formula, symmetry, case, method, volume per atom [Å³ per atom], experiment
orthorhombic LiMgN, -, -, HSE06, 10.2, -
CaLa2Se4, "I-42d, tetragonal", -, r²SCAN+rVV10, 26.1, -
InSnIBr2, "Cm, monoclinic", -, r2SCAN, 43.8, -
Sr3SbO, "Pm-3m, cubic", -, PBE, 27.1, -
BaPbBr4, P-1, -, r²SCAN+rVV10, 34.6, -
Ruddlesden–Popper Sr2FeO3F, -, -, r²SCAN+U, 14.0, volume = 13.95 Å³/atom (diffraction)
CaMn2B6, "Immm, orthorhombic", -, r2SCAN, 9.2, -
Ba5PtAs3, "P63/mcm, hexagonal", -, r2SCAN, 35.3, -
LuPdAl, "Pnma, orthorhombic", -, r2SCAN, 18.8, -
NaCoAs, "P4/nmm, tetragonal", -, PBE, 17.8, -
CaIn4Cl6, P4/mnc, -, r²SCAN+rVV10, 28.0, -
NiFeOF3, "Pmn21, orthorhombic", -, r²SCAN+U, 12.0, -
ZrZnAl2, "I4/mmm, tetragonal", -, r2SCAN, 16.7, -
NaVO3, "R-3c, rhombohedral", -, r2SCAN, 10.1, NaVO3 (Cc): volume = 13.74 Å³/atom (diffraction)
YNiAlSi, "Cmc21, orthorhombic", -, r2SCAN, 16.8, -
Mg(OH)2·H2O, P21, -, r²SCAN+rVV10, 7.1, -
TmIr2B2, "Fddd, orthorhombic", -, PBE, 14.5, -
MnIrGa, "P3m1, trigonal", -, PBE, 13.8, -
Hf2SnTeSe4, "P3m1, trigonal", -, r²SCAN+rVV10, 27.9, -
Zr2Ir2Sn, "Immm, orthorhombic", -, r2SCAN, 19.2, -
LiSiB, "F-43m, cubic", non-spin-polarized, r2SCAN, 11.1, -
Y3AlO6, Cmc21, -, PBE, 13.3, -
Li2CoSiO4, "Pmn21, orthorhombic", -, PBE, 10.4, -
CsKZnTe2, "I4mm, tetragonal", -, r2SCAN, 50.4, -